With r2SCAN+rVV10, we obtain for KReCl<sub>6</sub> (F-43m, No. 216) a theoretical band gap of 0.00 eV.

Calculations on MgNiP2O7 (C2) with HSE yield a theoretical band gap of 5.68 eV.

With r²SCAN, we obtain for Ca3BiO3Cl3 (Pnma) a theoretical band gap of 4.61 eV.

With HSE, we obtain for KAgZrSeS<sub>2</sub> (P2<sub>1</sub>/m, No. 11) a theoretical band gap of 1.09 eV.

With HSE, we obtain for ScS (P63/mmc) a theoretical band gap of 0.00 eV. As measured, ScS (Fm-3m) has a band gap of 0 eV (metallic, no gap).

Calculations on KTc(SO4)2 (R-3) with HSE yield a theoretical band gap of 2.38 eV.

With r²SCAN, we obtain for Nb<sub>6</sub>Ru<sub>5</sub>Ir (Cm, No. 8) a theoretical band gap of 0.00 eV.

Calculations on Ru<sub>2</sub>GaAs (P4/mmm, No. 123) with HSE yield a theoretical band gap of 0.00 eV.

Calculations on ZrMnAs (I4/mmm, No. 139) with r²SCAN yield a theoretical band gap of 0.00 eV.

With HSE, we obtain for K<sub>2</sub>FeP<sub>2</sub>S<sub>6</sub> (P2<sub>1</sub>/c, No. 14) a theoretical band gap of 3.39 eV.

With r²SCAN, we obtain for Pd<sub>3</sub>AgGa<sub>2</sub> (P4/mmm, No. 123) a theoretical band gap of 0.00 eV.

With r²SCAN, we obtain for K4Ru2H7P4O18 (P21/c) a theoretical band gap of 0.52 eV.

With HSE, we obtain for RbTlRuBr<sub>6</sub> (P312, No. 149) a theoretical band gap of 1.22 eV.

With HSE, we obtain for K<sub>4</sub>CdAs<sub>2</sub> (R-3m, No. 166) a theoretical band gap of 1.28 eV.

Calculations on Sr<sub>2</sub>FeSbO<sub>6</sub> (C2/m, No. 12) with HSE yield a theoretical band gap of 3.49 eV.

With r²SCAN, we obtain for Mg<sub>3</sub>Ir<sub>2</sub>In<sub>3</sub> (P-62m, No. 189) a theoretical band gap of 0.00 eV.